## K4CaBr6 [R-3c]
r2SCAN+rVV10 results
shear modulus: 9 GPa
Young's modulus: 24 GPa

## K2CeTe3O12 [R-3m]
r2SCAN meta-GGA results
energy of formation: -1.69 eV/atom

## NiP (0 1 0) surface [Pbca], spin-restricted
r2SCAN meta-GGA results
surface energy: 0.95 J/m2

## Fe2Pt3Al [C2/m]
r2SCAN meta-GGA results
density: 14.28 g/cm³
energy above competing phases: 7 meV/atom
cohesive energy: 5.58 eV/atom
states at Fermi level: 0.37 per eV per atom

## Ca2In [Pnma], (201) surface
GGA-PBEsol results
surface energy: 0.71 J/m2

## Ag8Al3 (1 1 3) surface [C2/m]
r2SCAN meta-GGA results
surface energy: 0.93 J/m2

## chalcopyrite CdSnP2
DD-RSH-CAM with spin-orbit coupling results
computed excess of the least direct gap over the band gap by DD-RSH-CAM: 0.00 eV

## PbNb2O6 [C2/m]
HSE06 hybrid DFT results
computed least direct gap: 4.03 eV
computed band gap with spin-orbit coupling: 3.60 eV

## Zr15MnSi16 [C2]
DFT-LDA results
bulk modulus: 154 GPa

## PbSnTe2 [P4/mmm]
r2SCAN+rVV10 results
bulk modulus: 46 GPa

## ilmenite-type MgGeO3 [R-3]
r2SCAN+rVV10 results
volume: 9.6 Å³/atom
observed: volume 9.67 Å³/atom (diffraction)

## Y5S7 [C2/m]
r2SCAN meta-GGA results
volume: 22.9 Å³/atom

## NbIr2 (1 1 8) surface [I41/amd]
r2SCAN meta-GGA results
surface energy: 2.75 J/m2

## Gd4Al4O11 [Pm], neutral vacant O site, under oxygen-rich conditions
r2SCAN meta-GGA results
defect formation energy: 6.58 eV

## ε-Fe3Ge (11-20) surface
r2SCAN meta-GGA results
work function: 4.19 eV

## LaZnGa [P63/mmc]
r2SCAN meta-GGA results
density: 6.47 g/cm³
energy above competing phases: 24 meV/atom
cohesive energy: 3.35 eV/atom
states at Fermi level: 0.38 per eV per atom

## K4MnO4 [P-1]
r2SCAN+U results
energy of formation: -1.69 eV/atom

## CuMg15S16 [I4/mmm]
r2SCANh results
energy of formation: -1.59 eV/atom

## Cu3AlSe4 [I-42m]
r2SCAN meta-GGA results
volume: 21.0 Å³/atom

## LiY3Te4 [I4/mmm], (100) surface
r2SCAN meta-GGA results
adsorption energy of H by r2SCAN: 0.04 eV
adsorption energy of NH2 by r2SCAN: -0.93 eV
adsorption energy of H less that of NH2 by r2SCAN: 0.97 eV

## SbTeSe4 [P2/m]
GGA-PBEsol results
volume: 26.1 Å³/atom

## HgIn4Sb4Te [R3m], elements: metals
r2SCAN meta-GGA results
energy of the cheapest swap of two unlike atoms: 0.07 eV

## K2Sc3Te6 [C2/m]
r2SCAN+rVV10 results
net moment: 0.00 μB/atom

## CuMnInSe3 [Cm]
r2SCAN+rVV10 results
density: 5.34 g/cm³
energy above competing phases: 24 meV/atom
cohesive energy: 3.69 eV/atom

## NaLa4Te5 [Immm]
r2SCAN meta-GGA results
energy of formation: -1.77 eV/atom

## m-HfO2, Li in an interstitial position
the study of a defect (r2SCAN, against HSE06's band edges, with one trapped carrier's self-interaction removed) results
defect's formation energy in mid-gap, under the growth that favours it: -0.41 eV
interstitial's formation energy in mid-gap, from its element: -0.89 eV

## ordered Ge2.75Si0.25N4 (2 0 -1) surface [Pm]
r2SCAN meta-GGA results
surface energy: 1.67 J/m2

## GaSb-I
HSE06+D3 results
energy of formation: -0.19 eV/atom
observed: formation enthalpy -41.8 kJ/mol (298 K)

## Y16BiMo15O48 [P-1]
r2SCAN+U results
density: 6.35 g/cm³
energy above competing phases: 32 meV/atom

## Er2Ir2Al (0 0 1) surface [Immm]
RPBE results
adsorption energy of C by RPBE: 2.51 eV

## AgInS2 [Pna21]
a search for surface states (r2SCAN) results
remark: may differ on a face or cut of like energy
computed reach of empty surface states into the gap: 0.00 eV
computed reach of filled surface states into the gap: 0.00 eV
computed part of the gap that surface states fill: 0.00 eV

## Ba2ZnP2 [Ibam]
r2SCAN meta-GGA results
net moment: 0.00 μB/atom